First-principles data

rhombohedral GeS in No. 160 / PET-OMAD-S (machine-learned potential) / isotropic shear modulus μ (Hill approximation): 31.39 GPa / E_Hill: 78.12 GPa / elastic stiffness c11: 109.7 GPa / elastic stiffness c12: 28.87 GPa / elastic stiffness c13: 38.50 GPa / elastic stiffness c33: 52.47 GPa
trigonal ordered W0.5Mo0.5Se2 in No. 164, +1.5% biaxial strain in the (0001) plane / PBE0@PBE / calculated band-gap energy: 1.82 eV [measured: W0.5Mo0.5Se2 (monolayer, P63/mmc): optical gap 1.57 eV (monolayer, 300 K, photoluminescence)]
hexagonal CaCdSn in No. 189 / LDA / volume per atom: 24.4 A^3/atom
FeB-type HfSi, -3% biaxial strain in the (001) plane / GGA-PBE / lattice constant a: 6.690 angstrom / lattice constant b: 3.678 angstrom / length of lattice vector c: 5.333 angstrom / ρ_calc: 10.46 g/cc / mean distance to the closest neighbouring atom: 2.536 angstrom / shortest bond length from Si to its first coordination sphere: 2.423 angstrom [measured: HfSi (Pnma): a = 6.889, b = 3.772, c = 5.223 Å (diffraction, on the paper's own axes); unstrained HfSi (FeB type, Pnma): density 10.27 g/cm³]
hexagonal Ti9Nb in No. 187, +3% uniaxial strain along [0001], other dimensions held / PET-MAD-S 1.6 (machine-learned potential) / strain energy E_s: 8.897 meV atom⁻¹ / uniaxial tensile stress (negative in compression): 5.268 GPa
HfWO4 in P21 / PET-OMat-S (machine-learned potential) (remark: doubtful: it relaxed to a cell whose proportions differ from the given one's by over 8%) / volume per atom: 11.7 A^3/atom
VS2, 2D form / GGA-PBEsol / DOS within ~0.2 eV of E_F: 0.770 states/eV per atom
hexagonal SrHfO3 in No. 194 / PET-OMat-S (machine-learned potential) / volume per atom: 14.7 A^3/atom
monoclinic HfTa2Mo2C5 in No. 12 / GGA-PBE / shortest bond length from Mo to its first coordination sphere: 2.152 angstrom / longest Mo–neighbour distance in the first coordination sphere: 2.344 angstrom
Sr2SnTiO6 in Amm2 / GGA-PBEsol / E_f: -2.69 eV/atom
tetragonal ordered Ga0.75Al0.25As in No. 115, -1% biaxial strain in the (001) plane / GGA-PBEsol / lattice constant a: 3.985 angstrom / length of lattice vector c: 11.47 angstrom / ρ_calc: 4.885 g/cc / mean distance to the closest neighbouring atom: 2.453 angstrom / shortest bond length from Ga to its first coordination sphere: 2.455 angstrom / longest Ga–neighbour distance in the first coordination sphere: 2.458 angstrom
cubic CsRbZrCl6 in No. 216, +1.6% uniaxial strain along [110] / PET-OMAD-S (machine-learned potential) / volume per atom: 30.0 A^3/atom
Al3PAs2 in I-4m2, +3.6% uniaxial strain along [001] / PET-OMat-S (machine-learned potential) / strain energy E_s: 7.210 meV atom⁻¹ / uniaxial tensile stress (negative in compression): 2.963 GPa
BaPbHf2O6 in P4/mmm, -3% biaxial strain in the (001) plane / GGA-PBEsol / lowest q = 0 optical phonon frequency ν_opt (minus sign if imaginary): -95.42 cm^-1
orthorhombic TiO2 in No. 62, +3% biaxial strain in the (010) plane / GGA-PBEsol / longest O–neighbour distance in the first coordination sphere: 2.049 angstrom / strain perpendicular to the (010) plane: -2.360 %
YLu2AlN4 in R3m / SevenNet-l3i5 (machine-learned potential) / E_f: -1.57 eV/atom
orthorhombic MnPd2 in No. 62, +1.5% uniaxial strain along [001], other dimensions held / GGA-PBE / DOS within ~0.4 eV of E_F: 0.478 states/eV per atom / maximum site-projected spin moment: 3.811 μ_B [measured: unstrained MnPd2 (orthorhombic, Pnma): ordered moment 4 μB (powder, for Mn, sample with 32 at% Mn, neutron diffraction)]
tetragonal Sn3STe2 in No. 139 / GGA-PBEsol / ρ_calc: 6.202 g/cc / mean distance to the closest neighbouring atom: 2.953 angstrom / lattice constant a: 4.341 angstrom / length of lattice vector c: 18.28 angstrom / average distance from the Sn site to its first coordination shell: 3.020 angstrom
PbTiO2Te in I4mm / r2SCAN+rVV10 / E_f: -1.73 eV/atom
rhombohedral Pb2ZrRuO6 in No. 160, at 8 GPa / r²SCAN / volume per atom: 12.8 A^3/atom
monoclinic Nb4VC2N3 in No. 8 / GGA-PBEsol / DOS within ~0.2 eV of E_F: 0.467 states/eV per atom
HfTiGeSi3 in C2 / LDA / DOS within ~0.2 eV of E_F: 0.344 states/eV per atom
LaCo2GeSi in I4mm, -1.5% biaxial strain in the (110) plane / MACE-MPA-0 (machine-learned potential) / volume per atom: 16.3 A^3/atom
trigonal CdSiAs2 in No. 156 / PET-MAD-S 1.6 (machine-learned potential) (remark: without LO-TO splitting) / highest optical phonon frequency at Γ: 434 cm^-1